Formula, Space group, measured, Method, Cell volume per atom [A^3/atom]
Li₆NbTe₄I₃, R3, -, r2SCAN, 33
rock-salt ZrN, Fm-3m, volume = 11.99 Å³/atom (diffraction), r2SCAN, 12
HfGeSi, Cmcm, -, r²SCAN+rVV10, 17
Ge₂ON₂, Imm2, Ge2ON2 (Cmc21): volume = 13.68 Å³/atom (diffraction), HSE06, 14
indium monotelluride (InTe), Pnnm, InTe (Fm-3m): volume = 29.22 Å³/atom (diffraction), r2SCAN, 33
AcMg₂Al₂, I4/mmm, -, PBEsol, 25
NbAl3B8, P6/mmm, -, r2SCAN, 9
CuAl₂Si₂As₅, P1, -, r2SCAN, 21
Rh2O3(II)-type iron(III) oxide, Pbcn, Fe2O3 (R-3c): volume = 10.06 Å³/atom (diffraction), r²SCAN+U, 10
Cs4ZnSnBi2Te2, P-4m2, -, HSE06, 43
silicon dioxide (SiO₂), I-42d, SiO2 (P3221): volume = 12.56 Å³/atom (diffraction), r2SCAN, 15
Be3BrCl5, Pna21, -, HSE06+D3, 22
LaCdZn₂P₃, P6₃mc, -, PBEsol, 21
NaPbPd₆O₈, Pm-3, -, r2SCAN, 12
LiGe₃N₄, Pbca, -, r²SCAN+rVV10, 12
Pb3(AsO4)2, P21/c, volume = 15.04 Å³/atom (diffraction), r2SCAN, 15